First-principles data

When CoTa6C3S6 (space group C2/m) is calculated with r2SCAN, the largest atomic moment is 1.79 μB, the magnetisation is 0.00 T, the size of the spin polarisation at Fermi level is 0.0 % and the lead of parallel spins over the best other order is -6 meV per magnetic atom.

We ran r2SCAN+rVV10 on rhombohedral cuprous chromite (space group R-3m, No. 166) and found that its largest atomic moment is 2.39 μB, its magnetisation is 0.00 T and its lead of parallel spins over the best other order is -22 meV per magnetic atom. In experiments on CuCrO2 (R-3m), the ordered moment is 2.8 μB (single crystal, for Cr, 5 K, neutron diffraction).

When wurtzite manganese(II) oxide is calculated with r2SCAN+U, the largest atomic moment is 4.01 μB, the magnetisation is 0.00 T and the lead of parallel spins over the best other order is -138.6 meV per magnetic atom. Experimentally, MnO (Fm-3m) has an ordered moment of 5 μB (for Mn, neutron diffraction).

We ran r2SCAN+rVV10 on orthorhombic RuOF3 (space group Immm, No. 71) and found that its largest atomic moment is 1.13 μB, its magnetisation is 0.00 T, its size of the spin polarisation at Fermi level is 0.0 % and its lead of parallel spins over the best other order is -180 meV per magnetic atom.

When VO2(M1) (space group P21/c) is calculated with r2SCAN+U, the largest atomic moment is 0.78 μB, the magnetisation is 0.00 T and the lead of parallel spins over the best other order is -4 meV per magnetic atom.

When monoclinic Tl3FeF6 (space group P2_1/c, No. 14) is calculated with r2SCAN+rVV10, the largest atomic moment is 4.00 μB, the magnetisation is 0.00 T and the lead of parallel spins over the best other order is -3 meV per magnetic atom.

We ran r2SCAN+U on rhombohedral Ag2CrReO6 (space group R-3, No. 148) and found that its largest atomic moment is 2.31 μB, its magnetisation is 0.00 T and its lead of parallel spins over the best other order is -50 meV per magnetic atom.

When FeF2 (space group Fddd) is calculated with r2SCAN+U, the largest atomic moment is 3.48 μB, the magnetisation is 0.00 T and the lead of parallel spins over the best other order is -15 meV per magnetic atom. Experiment gives FeF2 (P42/mnm) an ordered moment of 4.05 μB (for Fe, at a low temperature). Experiment gives FeF2 (amorphous) a saturation moment per atom of 1.3 μB (film, approximate; saturated at high field, below 21 K, magnetization).